First-principles data

IrPt2Fe [Pmmm] / PET-OMat-S (machine-learned potential) (remark: not the ground state; without LO-TO splitting) / top optical phonon 201 cm-1
SrIrFeGe2 [#119] / HSE06 / volume 19.1 Å³/atom
TiCu3 [#139], on the lattice of TiAl3 / r2SCAN-L / density of states within about 0.2 eV of the Fermi level 0.815 states/eV per atom / mean Fermi velocity 2.667 10⁵ m/s / spin polarisation near the Fermi level 30.54 % / largest spin moment on one atom 0.578 μB
In3Se2SF3 [#155] / DSH+SOC / computed band gap 1.95 eV
MgCd5S6 [#8], -2.4% biaxial strain in the (010) plane / HSE06 / computed band gap 2.41 eV
BaSrCu3O5 [#38] / r2SCAN / volume 14.1 Å³/atom
Ga5AlP4Sb2 [#25] / PET-OMat-S (machine-learned potential) / volume 23.6 Å³/atom
LuRu [#221] / HSE06 / energy of formation -0.53 eV/atom
Rb2Be2Br5Cl [#8] / AM05 (remark: doubtful: it includes the strain energy of another functional's geometry) / energy of formation -1.43 eV/atom
KZn2BO3Cl2 [#155], +1.5% biaxial strain in the (0001) plane / SevenNet-l3i5 (machine-learned potential) / volume 21.8 Å³/atom
NbAu4 [#87], -2.4% uniaxial strain along [001], other dimensions held / HSEsol / density of states within about 0.2 eV of the Fermi level 0.620 states/eV per atom / energy relative to the unstrained cell 7.976 meV/atom / uniaxial stress, positive in tension -6.383 GPa
ScAl2CNO [#166], -1.5% uniaxial strain along [11-20] / SevenNet-l3i5+D3(BJ) (machine-learned potential) (remark: without LO-TO splitting) / top optical phonon 754 cm-1
TiP-type zirconium monoarsenide [#194] / r2SCAN / phonon-limited resistivity at 300 K 37.0 μΩ cm; vs lab value: resistivity 393 μΩ cm (powder, 300 K, four-lead)
CaAuAgGe2 [#119], on the lattice of CaAuCuGe2 / HISS+SOC / density of states within about 0.2 eV of the Fermi level 0.233 states/eV per atom
CuNi2Co3 [P4/mmm] / PBEsol+DMFT / largest lasting moment of a d shell in the paramagnet 1.163 μB / largest instantaneous moment of a d shell 1.707 μB / mass enhancement of the quasiparticles 2.827
SrCaAu2Ga2 [#164], +1.5% uniaxial strain along [1-100] / PBEsol / density of states within about 0.2 eV of the Fermi level 0.528 states/eV per atom / energy relative to the unstrained cell 1.702 meV/atom / uniaxial stress, positive in tension 1.574 GPa
Al3NP2 [#44] / PBEsol (remark: without LO-TO splitting) / top optical phonon 655 cm-1
RaCu2Cl6 [#71] / PBEsol / computed band gap 0.00 eV
Mg3HgSe4 [#65], on the lattice of Mg3HgS4 / r2SCAN / mean distance to the nearest neighbour 2.616 Å / mean distance from the Se site to its 6 nearest neighbours 2.651 Å
TaWSe2Te2 [#156], +1% biaxial strain in the (0001) plane, other dimensions held / LDA / density of states within about 0.2 eV of the Fermi level 0.513 states/eV per atom
CdZn2S3 [P3m1], at 1.5 GPa / PET-OMat-S (machine-learned potential) / volume 21.6 Å³/atom
K2HfCl4Br2 [#87] / TM / energy of formation -2.02 eV/atom
bcc niobium, +1% biaxial strain in the (001) plane / HSE06 / density of states within about 0.2 eV of the Fermi level 1.259 states/eV per atom / mean Fermi velocity 6.644 10⁵ m/s
lutetium hafnate [#12], on the lattice of La2Hf2O7 / PBEsol (remark: without LO-TO splitting) / top optical phonon 731 cm-1
Sc2TiGaC [#123] / PBEsol / volume 16.1 Å³/atom
CrGa2S4 [#164], +0.75% biaxial strain in the (0001) plane / HSE06 / computed band gap 0.00 eV
Hg3Zn2S5 [Imm2] / Stillinger-Weber (force field) / shear modulus (Hill average) 22.02 GPa / Young's modulus (Hill average) 60.05 GPa / Poisson's ratio (Hill average) 0.363 / longitudinal speed of sound in a polycrystal 3.978 km/s / transverse speed of sound in a polycrystal 1.842 km/s / elastic Debye temperature 217.7 K
MgBeGe2P4 [I-4], +2% biaxial strain in the (110) plane, other dimensions held / MS2 / computed band gap 1.51 eV
Sr6GeO8 [Fm-3m] / HSE06 / energy of formation -2.58 eV/atom
Ta2W2Ti [#107] / PBEsol / elastic constant C33 305.8 GPa / elastic constant C44 51.80 GPa / Drude plasma energy (mean over directions) 6.242 eV / Drude plasma energy (in the basal plane) 6.865 eV / Drude plasma energy (along c) 4.755 eV / resistivity times mean free path, ρλ (mean over directions) 5.839 10⁻¹⁶ Ω m²
InAlMo2O8 [#164], +0.5% biaxial strain in the (0001) plane / PET-OMAD-S (machine-learned potential) / energy relative to the unstrained cell 0.407 meV/atom / mean in-plane stress, positive in tension 0.810 GPa
CuAgGa2S2Se2 [#1] / GW (G₀W₀@r2SCAN) / computed band gap 1.33 eV